In the lab, unstrained TiN (Fm-3m) shows a volume of 9.51 Å³/atom (diffraction).
Q: What does GFN1-xTB (tight binding) give for osbornite (titanium nitride) (+1.2% (001) biaxial strain)?
A: The mean atomic volume is 9.3 A^3/atom.

Task: estimate the DFT (PBEsol) result for Mg₂AsCl (P3m1) ((0001) in-plane biaxial strain of +2.4%, no out-of-plane cell relaxation).
Answer: energy difference ΔE with respect to the unstrained lattice 8.987 meV atom⁻¹ and mean in-plane stress σ∥ (positive = tensile) 2.517 GPa